DFT results

| compound | symmetry | system | method | remark | result | experimental value |
|---|---|---|---|---|---|---|
| rhombohedral Hf2TiC2 | #166 | - | HSE06 | - | formation energy -0.83 eV/atom | - |
| orthorhombic Hf6Mn3NiIr2 | #71 | - | r2SCAN | - | mean distance from Ni to its 8 nearest neighbours 2.742 Å | - |
| In3Ga2AsBi4 | R3m | - | PET-MAD-S 1.6 (machine-learned potential) | without LO-TO splitting | highest zone-center phonon frequency 235 cm-1 | - |
| trigonal ZnAl2GeO6 | #164 | - | HSE06+D3(BJ) | - | theoretical smallest direct gap 0.527 eV | - |
| WC-type MoP | - | +2.4% strain applied along the [1-100] axis | HSE06 | - | theoretical band gap 0.00 eV | unstrained MoP (P-6m2): band gap 0 eV (a metal, no gap) |
| YRhH6 | R-3m | - | SevenNet-0 (machine-learned potential) | - | bulk modulus 72 GPa | - |
| tetragonal Ba3Sc2Cu2O5S2 | #139 | - | HSE06 | - | lattice constant a 4.135 Å; lattice constant c 27.28 Å; density 5.505 g/cm³; mean distance to the nearest neighbour 2.312 Å | a = 4.146 Å (powder XRD) |
| tetragonal SiC | #136 | - | HSE06 | - | theoretical smallest direct gap 3.855 eV | SiC (cubic, F-43m): smallest direct gap 6.0 eV (300 K) |
| trigonal TaCo2Sb2 | #164 | - | HSE06 | without LO-TO splitting | highest zone-center phonon frequency 263 cm-1 | - |
| Zn2OS | I-42d | - | PBEsol | doubtful | static dielectric constant 10.5 | - |
| rhombohedral Co3IrGeSi3 | #146 | - | HSE06 | - | volume 11.5 Å³/atom | - |
| orthorhombic VAg3Au | #63 | - | SevenNet-0 (machine-learned potential) | not the ground state | bulk modulus 119 GPa | - |
| monoclinic Mg2Hg4Te5Se | #8 | - | HSE06 | - | density 6.462 g/cm³; mean distance to the nearest neighbour 2.743 Å; lattice constant a 7.893 Å; lattice constant b 13.68 Å; lattice constant c 7.893 Å; β of the conventional cell 109.0 ° | - |
| orthorhombic Ba2Sc2AsP | #74 | - | MACE-MPA-0 (machine-learned potential) | - | bulk modulus 36 GPa | - |
| Ti2GeN | P63/mmc | - | SevenNet-l3i5 (machine-learned potential) | - | formation energy -1.31 eV/atom | - |
| rhombohedral BaTiS3 | #167 | - | r²SCAN+D3(BJ)-ATM | - | volume 22.1 Å³/atom | BaTiS3 (P63/mmc): volume 22.92 Å³/atom (diffraction) |
| HfSi2GeO8 | Cmm2 | - | PET-OMAD-S (machine-learned potential) | - | bulk modulus 246 GPa | - |
| monoclinic SnSiGe5C | #6 | - | HSE06 | - | highest zone-centre vibration of the computed cell 639.4 cm⁻¹; energy of mixing from SnSi6C and SnGe6C in the Pm structure 9.666 meV/atom | - |
| SrZn2GaSi | I4mm | +0.8% uniaxial strain along [100] | r2SCAN | - | volume 19.5 Å³/atom | - |
| orthorhombic BaSi | #62 | - | BLYP | - | theoretical band gap 0.00 eV | - |
| Cs2TlVSe4 | I-42m | at 0.5 GPa | r2SCAN | without LO-TO splitting | highest zone-center phonon frequency 382 cm-1 | - |
| tetragonal Ti3MoRu2 | #123 | - | HSE06 | - | density of states within about 0.2 eV of the Fermi level 0.523 states/eV per atom; shear modulus (Hill average) 89.23 GPa; Young's modulus (Hill average) 236.2 GPa; elastic constant C11 371.0 GPa; elastic constant C12 176.9 GPa; elastic constant C13 127.8 GPa | - |
| rhombohedral In4BAs4Sb | #160 | - | PET-OMat-S (machine-learned potential) | - | lowest optical phonon at the zone centre (negative if imaginary) 22.60 cm⁻¹ | - |
| rhombohedral PtCoO2 | #166 | - | optB86b-vdW | - | volume 10.3 Å³/atom | - |
| tetragonal Y3Ru2Au | #123 | under uniaxial strain of +3% in the [100] direction, other dimensions fixed | HSE06 | - | theoretical band gap 0.00 eV | - |
| monoclinic Hf2ZrSSe5 | #8 | (001)-plane biaxial strain: -2% | HSE06+D3 | - | volume 24.4 Å³/atom | - |
| 2H delafossite AgAlO2 | - | +1.5% strain applied along the [1-100] axis | PBEsol | - | theoretical smallest direct gap 2.589 eV | - |
| cubic Ba6ZrO8 | #225 | - | r²SCAN+D3(BJ) | - | formation energy -3.04 eV/atom | - |
| monoclinic Ca3CoC4 | #12 | (100)-plane biaxial strain: -1% | PBEsol+DMFT | - | largest lasting moment of a d shell in the paramagnet 0.403 μB; largest instantaneous moment of a d shell 1.370 μB; mass enhancement of the quasiparticles 1.719 | - |
| In2Al3P5 | I-4m2 | - | HSE06 | - | theoretical smallest direct gap 2.365 eV | - |
| monoclinic InPbI2Br | #8 | - | B1WC | - | theoretical band gap 2.30 eV | - |
| orthorhombic Cu2In | #63 | (001)-plane biaxial strain: +1.5% | r2SCAN | - | density of states within about 0.2 eV of the Fermi level 0.268 states/eV per atom; energy relative to the unstrained cell 1.820 meV/atom; mean in-plane stress, positive in tension 1.419 GPa | - |